When NaOH (Pbcm) is calculated with GGA-PBE, the volume is 10.1 Å³ per atom. Measurements on NaOH (P21/m) find a volume of 10.98 Å³/atom (diffraction).
We ran GGA-PBE on PdNiSi2 (Pmc21) (-3% biaxial strain in the (100) plane, other dimensions held) and found that its density of states within about 0.2 eV of the Fermi level is 0.232 states/eV per atom, its energy relative to the unstrained cell is 29.48 meV/atom and its mean in-plane stress, positive in tension is -12.25 GPa.
When CoRu (P63/mmc) is calculated with rSCAN, the calculated band gap is 0.00 eV.
We ran vdW-DF-cx on Ir3Cu3Al2 (R-3m) (remark: doubtful: it includes the strain energy of another functional's geometry) and found that its formation energy is -0.12 eV per atom.
We ran optB88-vdW on ReSTe (P-3m1) and found that its calculated band gap is 0.00 eV.
We ran PET-OMat-S (machine-learned potential) on Li3VTe4 (Pm-3m) and found that its volume is 26.7 Å³ per atom.
We ran GGA-PBE on YTaO4 (P21) and found that its hole mass (harmonic mean over directions) is 1.702 m_e.
When ScIn2GaN4 (Cmmm) (+1.5% uniaxial strain along [001]) is calculated with GGA-PBE, the volume is 12.0 Å³ per atom.
We ran PBE0@PBE on KO3Br (R3m) (uniaxial strain ε = +2.4% along [1-100]) and found that its calculated smallest direct gap is 6.302 eV.
When CoNi2Cu (P2/m) is calculated with LAK (remark: doubtful: it includes the strain energy of another functional's geometry), the formation energy is 0.12 eV per atom.
When WSTe (P-6m2) (+3.6% uniaxial strain along [11-20], other dimensions held) is calculated with PBEsol0 (remark: doubtful: it includes the strain energy of another functional's geometry), the energy relative to the unstrained cell is 19.28 meV/atom.
When C5Si (P3m1) is calculated with GGA-PBEsol, the lowest optical phonon at the zone centre (negative if imaginary) is 279.2 cm⁻¹, the mean electronic relative permittivity is 6.948, the long-wavelength refractive index (mean over directions) is 2.636 and the birefringence (extraordinary less ordinary index) is -0.022.